| Crystal | Symmetry | System | Method | Remark | Result | experimental value |
|---|---|---|---|---|---|---|
| GaB3N2P2 | Pmm2, orthorhombic | - | rVV10 | - | density 2.853 g/cm3; average nearest-neighbour interatomic distance 1.621 angstrom; unit-cell edge length a 3.075 angstrom; b-axis lattice constant 6.764 angstrom; unit cell dimension c 5.375 angstrom; average distance from the P site to its first coordination shell 1.888 angstrom | - |
| ordered In0.75Ga0.25As | P-43m, cubic | - | PBE | - | density 5.270 g/cm3; average nearest-neighbour interatomic distance 2.581 angstrom; unit-cell edge length a 6.082 angstrom; mean bond length between the As site and its 4 nearest neighbours 2.635 angstrom | - |
| AsSbSeTe2 | R3m, rhombohedral | - | PBE+D3(BJ) | - | density 6.415 g/cm3; average nearest-neighbour interatomic distance 2.886 angstrom; unit-cell edge length a 4.069 angstrom; unit cell dimension c 28.75 angstrom; mean bond length between the As site and its 6 nearest neighbours 2.840 angstrom | - |
| Pb6S5Se | P-6m2, hexagonal | - | r2SCAN | - | density 6.233 g/cm3; average nearest-neighbour interatomic distance 2.916 angstrom; unit-cell edge length a 5.051 angstrom; unit cell dimension c 17.87 angstrom; mean bond length between the Pb site and its 4 nearest neighbours 2.927 angstrom | - |
| Zr4Co7Ge6 | Im-3m, cubic | under uniaxial strain of +1% in the [110] direction | PBE | - | density 8.185 g/cm3; average nearest-neighbour interatomic distance 2.519 angstrom; smallest first-neighbour distance of cobalt 2.430 angstrom; d_max from Co to its first coordination shell 2.527 angstrom; average transverse strain -0.236 % | - |
| ordered ReS1.5Se0.5 | R3m, rhombohedral | - | PBE+D3(BJ) | - | density 8.678 g/cm3; average nearest-neighbour interatomic distance 2.414 angstrom; unit-cell edge length a 3.145 angstrom; unit cell dimension c 36.70 angstrom; mean bond length between the Re site and its 6 nearest neighbours 2.436 angstrom | - |
| LiMgPtSn | F-43m, cubic | - | PBEsol | - | density 8.680 g/cm3; average nearest-neighbour interatomic distance 2.778 angstrom; unit-cell edge length a 6.415 angstrom; mean bond length between the Pt site and its 8 nearest neighbours 2.778 angstrom | a = 6.397 Å (diffraction) |
| HgCdSSe | R3m, rhombohedral | - | PBEsol | - | density 6.555 g/cm3; average nearest-neighbour interatomic distance 2.570 angstrom; unit-cell edge length a 4.234 angstrom; unit cell dimension c 20.75 angstrom; mean bond length between the Hg site and its 4 nearest neighbours 2.612 angstrom | - |
| CsNbO3 | Amm2 | - | PBE | - | density 4.702 g/cm3; average nearest-neighbour interatomic distance 2.092 angstrom; unit-cell edge length a 3.654 angstrom; b-axis lattice constant 7.216 angstrom; unit cell dimension c 7.336 angstrom; mean bond length between the Cs site and its 12 nearest neighbours 3.319 angstrom | - |
| Hf3SnO8 | P-4m2, tetragonal | - | r2SCAN | - | density 9.757 g/cm3; average nearest-neighbour interatomic distance 2.040 angstrom; unit-cell edge length a 3.561 angstrom; unit cell dimension c 10.50 angstrom; mean bond length between the Sn site and its 4 nearest neighbours 2.046 angstrom | - |
| Pb2ZrNbO6 | P4/mmm, tetragonal | - | PBEsol | - | density 8.421 g/cm3; average nearest-neighbour interatomic distance 2.198 angstrom; unit-cell edge length a 4.090 angstrom; unit cell dimension c 8.188 angstrom; mean bond length between the Nb site and its 6 nearest neighbours 2.028 angstrom | - |
| Pb2Zn2SSe3 | Pm | - | r2SCAN | - | density 6.365 g/cm3; average nearest-neighbour interatomic distance 2.518 angstrom; unit-cell edge length a 7.036 angstrom; b-axis lattice constant 4.073 angstrom; unit cell dimension c 7.775 angstrom; angle β between the conventional lattice vectors a and c 107.6 deg | - |
| layered hexagonal AlN | - | initial space group P63/mmc | r2SCAN | - | density 3.483 g/cm3; average nearest-neighbour interatomic distance 1.902 angstrom; unit-cell edge length a 3.294 angstrom; shortest interatomic distance involving Al 1.902 angstrom | AlN (phase not stated): density = 3.263 g/cm³ (ceramic, pore-free, grain boundary phase eliminated, buoyancy in water) |
| ordered Cd0.25Hg0.75Te | P-43m, cubic | - | PBEsol | - | density 7.367 g/cm3; average nearest-neighbour interatomic distance 2.817 angstrom; unit-cell edge length a 6.511 angstrom; mean bond length between the Hg site and its 4 nearest neighbours 2.821 angstrom | - |
| MoNb2N3 | P-3m1, trigonal | - | PBEsol | - | density 8.709 g/cm3; average nearest-neighbour interatomic distance 2.166 angstrom; unit-cell edge length a 3.088 angstrom; unit cell dimension c 7.476 angstrom; mean bond length between the Mo site and its 6 nearest neighbours 2.171 angstrom | - |
| TiReS2Se2 | Pm, monoclinic | - | PBE+D3(BJ) | - | density 6.680 g/cm3; average nearest-neighbour interatomic distance 2.432 angstrom; unit-cell edge length a 5.833 angstrom; b-axis lattice constant 3.176 angstrom; unit cell dimension c 12.25 angstrom; angle β between the conventional lattice vectors a and c 91.16 deg | - |
| FeCoPd2 | I-4m2 | - | PBE | - | density 10.03 g/cm3; average nearest-neighbour interatomic distance 2.673 angstrom; unit-cell edge length a 3.796 angstrom; unit cell dimension c 7.531 angstrom; mean bond length between the Pd site and its 12 nearest neighbours 2.677 angstrom | - |
| CoCu2 | P-3m1 | - | PBEsol | - | density 9.365 g/cm3; average nearest-neighbour interatomic distance 2.476 angstrom; unit-cell edge length a 2.476 angstrom; unit cell dimension c 6.210 angstrom; mean bond length between the Cu site and its 3 nearest neighbours 2.476 angstrom | - |
| Mg3CuZn2O6 | P3m1 | - | PBEsol | - | density 4.287 g/cm3; average nearest-neighbour interatomic distance 1.962 angstrom; unit-cell edge length a 3.259 angstrom; unit cell dimension c 15.29 angstrom; mean bond length between the Cu site and its 4 nearest neighbours 1.961 angstrom | - |
| YInN2 | Pm, monoclinic | - | PBEsol | - | density 7.165 g/cm3; average nearest-neighbour interatomic distance 2.341 angstrom; unit-cell edge length a 5.845 angstrom; b-axis lattice constant 3.397 angstrom; unit cell dimension c 8.115 angstrom; angle β between the conventional lattice vectors a and c 90.15 deg | - |
| AgCuAl4 | P4/mmm | - | PBEsol | - | density 4.444 g/cm3; average nearest-neighbour interatomic distance 2.522 angstrom; unit-cell edge length a 4.096 angstrom; unit cell dimension c 6.223 angstrom; mean bond length between the Ag site and its 10 nearest neighbours 2.744 angstrom | - |
| SnRuAs2 | R3m, rhombohedral | - | PBEsol | - | density 6.489 g/cm3; average nearest-neighbour interatomic distance 2.433 angstrom; unit-cell edge length a 4.028 angstrom; unit cell dimension c 20.20 angstrom; mean bond length between the Sn site and its 4 nearest neighbours 2.661 angstrom | - |
| ZrNb2Mo3Co7 | R3m, rhombohedral | - | PBEsol | - | density 9.646 g/cm3; average nearest-neighbour interatomic distance 2.478 angstrom; unit-cell edge length a 4.781 angstrom; unit cell dimension c 25.50 angstrom; mean bond length between the Zr site and its 16 nearest neighbours 2.811 angstrom | - |
| Cr2WMoS8 | P3m1, trigonal | - | PBE+D3(BJ) | doubtful | density 5.377 g/cm3; average nearest-neighbour interatomic distance 2.345 angstrom; unit-cell edge length a 3.090 angstrom; unit cell dimension c 23.91 angstrom; mean bond length between the Cr site and its 6 nearest neighbours 2.299 angstrom | - |
| GeSn2C2 | R3m | - | PBEsol | - | density 6.536 g/cm3; average nearest-neighbour interatomic distance 2.147 angstrom; unit-cell edge length a 3.355 angstrom; unit cell dimension c 52.23 angstrom; average distance from the Sn site to its first coordination shell 2.509 angstrom | - |
| SnSF2 | P4/mmm, tetragonal | - | r2SCAN | - | density 3.805 g/cm3; unit cell dimension c 4.749 angstrom | - |
| PtWSe4 | P2/m | - | rev-vdW-DF2 | - | density 8.915 g/cm3; average nearest-neighbour interatomic distance 2.542 angstrom; unit-cell edge length a 5.554 angstrom; b-axis lattice constant 3.547 angstrom; unit cell dimension c 6.572 angstrom; angle β between the conventional lattice vectors a and c 91.79 deg | - |
| RuIrNi | I4mm, tetragonal | - | PBEsol | - | density 15.32 g/cm3; average nearest-neighbour interatomic distance 2.585 angstrom; unit-cell edge length a 2.664 angstrom; mean bond length between the Ir site and its 12 nearest neighbours 2.631 angstrom | - |
| CdMnS2 | P3m1 | - | PBEsol | not the ground state | density 4.193 g/cm3; average nearest-neighbour interatomic distance 2.418 angstrom; unit-cell edge length a 4.029 angstrom; unit cell dimension c 6.522 angstrom; shortest interatomic distance involving Cd 2.510 angstrom | - |
| WTi2VSe8 | Cmm2, orthorhombic | - | r2SCAN | - | density 5.973 g/cm3; average nearest-neighbour interatomic distance 2.489 angstrom; unit-cell edge length a 8.613 angstrom; b-axis lattice constant 8.713 angstrom; unit cell dimension c 7.129 angstrom; mean bond length between the Se site and its 3 nearest neighbours 2.526 angstrom | - |
| LaAlSe3 | P63/mmc, hexagonal | - | PBEsol | - | density 4.918 g/cm3; average nearest-neighbour interatomic distance 2.570 angstrom; unit-cell edge length a 4.572 angstrom; unit cell dimension c 15.03 angstrom; mean bond length between the La site and its 6 nearest neighbours 2.960 angstrom | - |
| Ir3Cu3Al2 | R-3m | - | PBE | - | density 12.27 g/cm3; average nearest-neighbour interatomic distance 2.543 angstrom; unit-cell edge length a 4.330 angstrom; unit cell dimension c 20.54 angstrom; average distance from the Ir site to its first coordination shell 2.760 angstrom | - |